First-principles data

1. L12 AuCu3 [Pm-3m]: LDA average volume per atom 12.4 Å^3/atom; vs measured: volume = 13.08 Å³/atom (diffraction)
2. ClCuIO2Sr2 [I4mm], (100) face, 5.9 Å film: HSE06 (remark: doubtful: it includes the strain energy of another functional's geometry) surface energy 0.84 J m-2
3. ScGe2TaO8 [I-4m2], Cl substituting for O (site 1 of 2), 1 in 32: SOGGA net spin magnetic moment per cell 0.999 μB, largest atomic spin magnetic moment 0.272 μB
4. CrMo7N8 [P3m1], bismuth-on-molybdenum substitution (BiMo) (site 3 of 3), 1 in 14: r2SCAN+rVV10 substitution energy E_sub 5.99 eV